## orthorhombic LaO(O$_{3}$) [Pmn2$_{1}$]
r²SCAN+rVV10 results
computed band gap: 1.24 eV

## rhombohedral SmBiO$_{3}$ [R$\bar{3}$]
HSE results
remark: 4f levels left out
computed band gap: 4.16 eV

## orthorhombic CaGdTiTaO$_{7}$ [Imma]
HSE results
computed band gap: 4.64 eV

## BaCu2O4 [Cmmm]
HSE06+D3 results
computed band gap: 2.70 eV

## LiAgCdSnSe4 [I-4]
r²SCAN results
computed band gap: 1.07 eV

## Ni5Te4 [I4/m]
r²SCAN results
computed band gap: 0.00 eV

## rhombohedral CaY$_{4}$ReIr$_{2}$AlH$_{24}$ [R3m]
r²SCAN results
computed band gap: 2.24 eV

## Al2GeAs [P-4m2]
r²SCAN results
computed band gap: 0.00 eV

## orthorhombic Ca$_{2}$SnGeTe$_{4}$ [Cmmm]
HSE results
computed band gap: 0.81 eV

## trigonal Sc$_{4}$MgB$_{4}$ON$_{2}$ [P3m1]
r²SCAN results
computed band gap: 0.00 eV

## triclinic CaTi$_{4}$O$_{8}$ [P$\bar{1}$]
r²SCAN+U results
computed band gap: 0.87 eV

## double perovskite Ba$_{2}$ScTaO$_{6}$ [Fm$\bar{3}$m]
HSE results
computed band gap: 4.68 eV
experimental value: band gap 4.66 eV (powder, diffuse reflectance)